When orthorhombic ordered Ta<sub>0.25</sub>Nb<sub>0.75</sub>P in Pmm2 is calculated with MS2 (remark: doubtful), the average DOS within approximately ±0.2 eV of the Fermi level is 0.102 states/eV per atom.
When orthorhombic GeHf<sub>3</sub>O<sub>8</sub> in Cmmm is calculated with DFT (PBEsol), the mass density is 8.775 g/cm³, the mean NN distance is 1.980 angstrom, the lattice parameter a is 6.659 angstrom, the length of lattice vector b is 6.682 angstrom, the unit-cell edge length c is 6.261 angstrom and the average distance from the Hf site to its 6 nearest neighbors is 2.071 angstrom.
We ran HSE06@PBE on In2AlGaP3As in Pmm2 (at 2 GPa) and found that its calculated energy band gap is 1.73 eV.
When trigonal cobalt chloride (CoCl<sub>2</sub>) in P-3m1 (cell parameters taken from CoBr<sub>2</sub>) is calculated with r2SCAN+rVV10, the magnetization M is 1.00 μB/atom.
We ran DFT (PBE) on ScGa2AlN4 in Pm and found that its calculated energy band gap is 2.58 eV.
When full-Heusler AlTaFe<sub>2</sub> in Fm-3m is calculated with DFT (PBEsol), the formation enthalpy is -0.50 eV/atom.
We ran AM05 on bcc magnesium and found that its cell volume per atom is 22.4 Å³/atom. Measurements on Mg (P63/mmc) find a volume of 23.79 Å³/atom (diffraction).
When orthorhombic ordered Ga<sub>0.6</sub>Al<sub>0.4</sub>As<sub>0.2</sub>Sb<sub>0.8</sub> in Imm2 is calculated with DFT (PBEsol), the lattice parameter a is 4.278 angstrom, the length of lattice vector b is 4.282 angstrom, the unit-cell edge length c is 30.14 angstrom, the mass density is 4.963 g/cm³ and the mean NN distance is 2.603 angstrom.
When hexagonal NbMoN<sub>2</sub> in P-6m2 is calculated with SevenNet-0 (machine-learned potential), the bulk modulus B<sub>0</sub> is 306 GPa.
We ran PET-OMat-S (machine-learned potential) on FePtB2 in Amm2 and found that its bulk modulus B<sub>0</sub> is 232 GPa.
When monoclinic B<sub>3</sub>Al<sub>2</sub>Sb<sub>5</sub> in C2 is calculated with HSE06@PBE, the calculated energy band gap is 1.20 eV.
We ran RPBE on monoclinic SnCuO<sub>2</sub> in Pm and found that its average DOS within approximately ±0.4 eV of the Fermi level is 0.381 states/eV per atom.